{"formula": "rhombohedral ScGaN2", "sg": "#166", "case": "under biaxial strain of +1% in the (10-10) plane", "xc": "GGA-PBEsol", "volume [Å³ per atom]": 10.5}
{"formula": "monoclinic Ga7AlP3As5", "sg": "#8", "case": "[001] axis strained uniaxially by -3%", "xc": "GGA-PBE", "volume [Å³ per atom]": 22.2}
{"formula": "hexagonal Ge3C", "sg": "#187", "xc": "GGA-PBEsol", "volume [Å³ per atom]": 17.4}
{"formula": "tetragonal cesium aluminum hydride (CsAlH4)", "sg": "#119", "xc": "GGA-PBE", "volume [Å³ per atom]": 20.5}
{"formula": "10H-silicon carbide", "sg": "#156", "case": "[1-100] axis strained uniaxially by +3.6%", "xc": "GFN1-xTB (tight binding)", "volume [Å³ per atom]": 11.5, "expt.": "unstrained SiC (P3m1): volume = 10.34 Å³/atom (diffraction)"}
{"formula": "orthorhombic selenium monobromide (SeBr)", "sg": "#41", "case": "at 6 GPa", "xc": "rev-vdW-DF2", "volume [Å³ per atom]": 23.3, "expt.": "SeBr (Aea2) at ambient pressure: volume = 31.48 Å³/atom (diffraction)"}
{"formula": "tetragonal Ga3NSb2", "sg": "#119", "xc": "GGA-PBEsol", "volume [Å³ per atom]": 21.7}
{"formula": "monoclinic GeSi2N4", "sg": "#6", "xc": "PET-OMat-S (machine-learned potential)", "volume [Å³ per atom]": 11.3}
{"formula": "β-cesium lead iodide", "xc": "GGA-PBE", "volume [Å³ per atom]": 50.8, "expt.": "CsPbI3 (Pnma): volume = 47.46 Å³/atom (295 K, diffraction)"}
{"formula": "GaAlN2", "sg": "Cm", "xc": "PET-OMat-S+D3(BJ) (machine-learned potential)", "volume [Å³ per atom]": 11.0}
{"formula": "Hf2ZrNb2N5", "sg": "Immm", "case": "+0.75% biaxial strain in the (001) plane", "xc": "PET-OMAD-S (machine-learned potential)", "volume [Å³ per atom]": 11.2}
{"formula": "orthorhombic MgNiZn", "sg": "#74", "case": "[100] axis strained uniaxially by -0.75%", "xc": "SevenNet-l3i5 (machine-learned potential)", "volume [Å³ per atom]": 14.5}